DFT results

According to HSE06, Ag2CuAl6 intermetallic (#164) has a mean atomic volume of 17.7 A^3/atom.

According to HSE03+SOC, ordered Rb2S0.5Se0.5 (#123) (+0.5% biaxial strain in the (001) plane) has a mean atomic volume of 41.8 A^3/atom.

At the PBEsol level, PtAu3 intermetallic (#12) shows a mean atomic volume of 16.4 A^3/atom.

According to r2SCAN+D3(BJ)-ATM, the barium hafnium titanium oxide Ba3HfTi2O9 (#164) has a mean atomic volume of 13.2 A^3/atom.

At the r²SCAN level, tilasite (CaMgAsO4F) shows a mean atomic volume of 12.1 A^3/atom. As measured, it has a volume of 12.11 Å³/atom (diffraction).

According to r²SCAN, ZrHfN2 (Pmma) has a mean atomic volume of 11.8 A^3/atom.

At the HISS+SOC level, Pd4Mg3Al intermetallic (#139) shows a mean atomic volume of 15.3 A^3/atom.

According to r²SCAN, BaAgBiSeS2 (#6) has a mean atomic volume of 27.5 A^3/atom.

According to PBEsol, the zirconium titanium zinc nitride ZrTi3Zn2N2 (#6) has a mean atomic volume of 13.4 A^3/atom.

According to PBEsol, In2Ga2PSbAs2 (#6) has a mean atomic volume of 26.1 A^3/atom.

According to r²SCAN, LaCo2BGe (I4mm) has a mean atomic volume of 15.3 A^3/atom.

According to r²SCAN, Sn2Ge3S2Te3 (#8) has a mean atomic volume of 27.4 A^3/atom.